Computed values

RbCaAs [No. 129]; r2SCAN+rVV10; formation energy from the elements -1.04 eV/atom
In₃Te₂ [No. 166]; DFT-r2SCAN; formation energy from the elements -0.34 eV/atom
SrNi3Ga2 [P6/mmm]; DFT-r2SCAN; formation energy from the elements -0.39 eV/atom
Zr₂NiSi [No. 38]; DFT-r2SCAN; formation energy from the elements -0.72 eV/atom
Nd3NS3 [Pnma]; r2SCAN+rVV10; formation energy from the elements -2.25 eV/atom
ZrNbAg [No. 129]; DFT-r2SCAN; formation energy from the elements -0.07 eV/atom
triclinic CaGe₂O₅; DFT-r2SCAN; formation energy from the elements -2.28 eV/atom
Tm₂Ir₃Ga₉ [No. 63]; DFT-r2SCAN; formation energy from the elements -0.72 eV/atom
MgCd₂O₃ [No. 36]; DFT-HSE06; formation energy from the elements -1.58 eV/atom
Ti₃GaC [No. 221]; DFT-r2SCAN; formation energy from the elements -0.71 eV/atom
Ba₂Ag₂Sn [No. 15]; DFT-r2SCAN; formation energy from the elements -0.49 eV/atom
Hf₈C₅ [No. 166]; DFT-r2SCAN; formation energy from the elements -0.87 eV/atom
CeRu₂Ge₂ [No. 139]; DFT-r2SCAN; formation energy from the elements -0.72 eV/atom
CdNi2TeO6 [R3]; r2SCAN+U; formation energy from the elements -1.30 eV/atom
La₃As₂Se [No. 71]; DFT-r2SCAN; formation energy from the elements -2.03 eV/atom
Al₄SiC₄ [No. 62]; r2SCAN+rVV10; formation energy from the elements -0.21 eV/atom
BaBi₂O₄ [No. 12]; HSE06+D3; formation energy from the elements -1.73 eV/atom
Mg₃PtAl₃Ge₂ [No. 189]; DFT-PBEsol; formation energy from the elements -0.47 eV/atom
CaFe2O4-type calcium gallate; DFT-r2SCAN; formation energy from the elements -2.44 eV/atom
TiPo [No. 194]; DFT-r2SCAN; formation energy from the elements -0.39 eV/atom
Nb₃Mo₃SnSi [No. 146]; DFT-r2SCAN; formation energy from the elements -0.27 eV/atom
Li₆Sr₂Mg [No. 164]; DFT-r2SCAN; formation energy from the elements 0.00 eV/atom
MnGaGe [No. 129]; DFT-r2SCAN; formation energy from the elements -0.12 eV/atom
RaVS3 [Cmc21]; DFT-r2SCAN; formation energy from the elements -1.64 eV/atom
Mg2ZnP2 [P3m1]; r2SCAN+rVV10; formation energy from the elements -0.63 eV/atom
CrB-type HfAl; DFT-PBEsol; formation energy from the elements -0.40 eV/atom; vs experiment: formation enthalpy -79.79 kJ/mol (direct synthesis calorimetry)
lithium metaarsenate (LiAsO₃) [No. 161]; DFT-r2SCAN; formation energy from the elements -1.57 eV/atom
Nd₂GaSe [No. 63]; r2SCAN+rVV10; formation energy from the elements -1.46 eV/atom
rhombohedral lanthanum cobaltite; r2SCAN+U; formation energy from the elements -2.55 eV/atom; vs experiment: formation enthalpy -1232 kJ/mol (powder, 298.15 K, acid solution calorimetry)
ZnInAlO₄ [No. 63]; DFT-r2SCAN; formation energy from the elements -2.25 eV/atom
SrZnF4 [Cmc21]; r2SCAN+rVV10; formation energy from the elements -3.44 eV/atom
Sc₂Ni₂Ge₃ [No. 63]; DFT-r2SCAN; formation energy from the elements -0.72 eV/atom